First-principles data

[PBE] Mn2Au in No. 139: site magnetic moment (max.) = 3.48 Bohr magnetons, saturation magnetization = 0.00 T, absolute value of the spin polarization at EF = 0.0 %, energy advantage of parallel spin alignment over the best alternative arrangement = -382 meV per magnetic atom [experiment: ordered moment = 4.56 μB (single crystal, for Mn, 295 K, single-crystal neutron diffraction)]
[r2SCAN] Ca4Ga3 in No. 129: volume per atom = 27.8 Å³ per atom
[r2SCAN] La3RhPtAu4 in Amm2: calculated band-gap energy = 0.00 eV
[HSE06] Ba4NI4Cl in No. 23: calculated band-gap energy = 2.72 eV
[r2SCAN] PtRh2O4 in No. 12: magnetic moment per atom = 0.00 Bohr magnetons per atom
[r²SCAN+U] Fe3O4 in No. 10: calculated minimum direct band gap = 1.49 eV
[r²SCAN+D3] (C2HN3Cl2)(Cl2) in No. 2: volume per atom = 17.3 Å³ per atom
[r2SCAN] W4CuGa2 in I4/mmm: formation energy = 0.09 eV atom⁻¹
[r²SCAN+rVV10] SrZn2P2 in No. 164: formation energy = -0.84 eV atom⁻¹
[r2SCAN] MnVO(PO4) in No. 15: site magnetic moment (max.) = 4.15 Bohr magnetons, saturation magnetization = 0.39 T
[r2SCAN] LaWO4Br in No. 2: calculated density = 5.51 g/cc, ΔE vs. competing phases = -12 meV atom⁻¹, energy of cohesion = 6.28 eV atom⁻¹
[r2SCAN] RbVCoH6 in No. 12 (remark: the magnetic order is undecided): magnetic moment per atom = 0.02 Bohr magnetons per atom
[r2SCAN] Mn6Co11Ga15 in R-3m: calculated density = 8.27 g/cc, energy of cohesion = 3.69 eV atom⁻¹, N(EF) = 0.316 per eV per atom
[r2SCAN] MgCo6P4 in No. 139: calculated density = 6.47 g/cc, ΔE vs. competing phases = 15 meV atom⁻¹, energy of cohesion = 4.49 eV atom⁻¹, N(EF) = 0.28 per eV per atom
[HSE06] NZP-type NaZr2(AsO4)3: calculated minimum direct band gap = 5.98 eV
[r2SCAN] CsMn3O6 in Cm: formation energy = -2.08 eV atom⁻¹
[r2SCAN] Ca2Pt2Sn in No. 15: calculated density = 8.66 g/cc, energy of cohesion = 4.78 eV atom⁻¹, N(EF) = 0.50 per eV per atom
[r2SCAN] CaF2 in No. 189, no spin: formation energy = -4.20 eV atom⁻¹ [experiment: CaF2 (fluorite, Fm-3m): formation enthalpy = -4.198 eV/atom (298 K)]
[PBE] BaLaDyMgS5 in Cmc21 (remark: 4f moments left out): magnetic moment per atom = 0.00 Bohr magnetons per atom
[r2SCAN] CuFeCl4 in No. 82: volume per atom = 25.2 Å³ per atom
[r2SCAN] RbKNb2O6 in P4mm: calculated density = 5.05 g/cc, ΔE vs. competing phases = 19 meV atom⁻¹, energy of cohesion = 5.88 eV atom⁻¹
[r2SCAN] Li2AuBi in No. 194: formation energy = -0.43 eV atom⁻¹
[r2SCAN] Y3Au2HgIn3 in No. 189: magnetic moment per atom = 0.00 Bohr magnetons per atom
[r²SCAN+U] LaMnSbO6 in No. 149: site magnetic moment (max.) = 2.63 Bohr magnetons, saturation magnetization = 0.00 T, energy advantage of parallel spin alignment over the best alternative arrangement = -2 meV per magnetic atom
[PBE] 2-MnP4 in P-1: volume per atom = 14.7 Å³ per atom [experiment: volume = 14.61 Å³/atom (diffraction)]
[r2SCAN] Ni3Pd3Si2B in No. 189: calculated density = 8.91 g/cc, ΔE vs. competing phases = 95 meV atom⁻¹, energy of cohesion = 5.09 eV atom⁻¹, N(EF) = 0.42 per eV per atom
[r2SCAN] Cs2NaGaBr6 in No. 225: calculated density = 4.23 g/cc, ΔE vs. competing phases = 56 meV atom⁻¹, energy of cohesion = 2.89 eV atom⁻¹
[r²SCAN+rVV10] Cs2MoO2F4 in No. 44: calculated density = 4.28 g/cc, ΔE vs. competing phases = 23 meV atom⁻¹, energy of cohesion = 4.69 eV atom⁻¹
[r2SCAN] EuZr(PO4)2 in No. 12: formation energy = -3.02 eV atom⁻¹
[r2SCAN] RhIrSb2 in No. 11, no spin: volume per atom = 18.8 Å³ per atom
[r²SCAN+rVV10] Cs2TaOF5 in No. 107: calculated density = 4.97 g/cc, ΔE vs. competing phases = 31 meV atom⁻¹, energy of cohesion = 5.26 eV atom⁻¹
[PBE] Co3P in No. 82: formation energy = -0.34 eV atom⁻¹